Crystal	Symmetry	Case	measured	Method	Remark	Result
Ir7Ag	Fmm2	-	-	PET-OMat-S (machine-learned potential)	-	polycrystalline shear modulus in the Voigt-Reuss-Hill approximation 108.0 GPa; aggregate Young's modulus Y (VRH) 288.7 GPa; Poisson's ratio (Voigt–Reuss–Hill average) 0.336; polycrystalline longitudinal elastic wave velocity v_l 4.644 km/s; transverse elastic wave velocity in the polycrystal 2.307 km/s; Θ_D (elastic) 313.5 K
Heusler Co₂MnGa	-	(001) in-plane biaxial strain of +3.6%	unstrained Co2MnGa (L2_1 full Heusler, Fm-3m): band gap 0 eV (metallic, no gap)	AM05	-	calculated band gap E_g 0.00 eV
Ba₂Pb₂As₂O	I4/mmm, #139	-	-	MACE-MPA-0 (machine-learned potential)	-	heat of formation -0.95 eV/atom
ZrO₂ (zirconia)	Pnma, #62	-	-	r²SCAN+rVV10	doubtful	harmonic mean of the directional hole effective masses 3.493 m₀
La2OS2	P4/nmm	-	-	HSE06+D3(BJ)	-	lowest zone-center optical phonon frequency (negative if imaginary) -26.65 cm^-1
InAl2BP4	Cm	-	-	DFT (r2SCAN)	-	effective mass of electrons 0.38 m₀
Pb2I3Br	P-3m1	-	-	r²SCAN-L	-	harmonic mean of the directional hole effective masses 1.050 m₀
AsOF	P2₁, #4	P21 starting geometry	-	SevenNet-0+D3(BJ) (machine-learned potential)	-	polycrystalline shear modulus in the Voigt-Reuss-Hill approximation 8.67 GPa; aggregate Young's modulus Y (VRH) 21.23 GPa; Poisson's ratio (Voigt–Reuss–Hill average) 0.224
TlLiZnS₂	I-4m2, #119	-	-	hybrid DFT (HSE06)	-	calculated lowest direct band-gap energy E_dir 2.590 eV; harmonic mean of the directional hole effective masses 0.440 m₀
TaW₅	C2/m, #12	-	-	DFT-PBEsol	-	Θ_D (elastic) 362.7 K
ZrIrSn	P-62m, #189	-	-	DFT (LDA)	-	D(E) averaged from about 0.2 eV below to about 0.2 eV above E_F 0.191 states/eV per atom
CdMg₃Zn₄Se₈	P3m1, #156	-	-	CAM-B3LYP+SOC	-	mean atomic volume 25.0 Å³ per atom
Pb4S3Te	C2/m	-	-	DFT (r2SCAN)	-	density 7.658 g/cc; ⟨d_NN⟩ 3.021 Å; unit-cell edge length a 14.35 Å; unit-cell edge length b 4.322 Å; c-axis lattice parameter 7.467 Å; interaxial angle β in the conventional cell 99.78 deg
AuRhSe₂	P6₃/mmc, #194	[0001], [11-20] shear strain component = +4.5%	-	DFT (r2SCAN)	-	strain energy 1.745 meV per atom; shear stress 0.565 GPa
La2PtNi3	R-3m	-	-	hybrid DFT (HSE06)	-	calculated band gap E_g 0.00 eV
Zr3Pd2NiAl3	P-62m	+1% uniaxial strain along [11-20]	-	DFT (r2SCAN)	-	unit-cell edge length a 7.100 Å; c-axis lattice parameter 3.513 Å; density 6.746 g/cc; ⟨d_NN⟩ 2.637 Å; minimum first-shell distance around Ni 2.462 Å; maximum distance from Ni to its first-shell neighbors 2.469 Å